- CaTiPb2O6 (P4mm): MACE-MPA-0 (machine-learned potential) mean atomic volume 15.1 Å3/atom
- Sc₅Ag₄Li (P4/mmm, no. 123): PBEsol mean atomic volume 19.5 Å3/atom
- antiperovskite Ca₃SnO, uniaxial [111] strain of +1.5%: PBEsol mean atomic volume 22.0 Å3/atom; vs measured: unstrained Ca3SnO (Pm-3m): volume = 22.59 Å³/atom (diffraction)
- Cu₄AgAl₅ (P4/mmm, no. 123), uniaxial [110] strain of -2.4%: HSE06 mean atomic volume 14.0 Å3/atom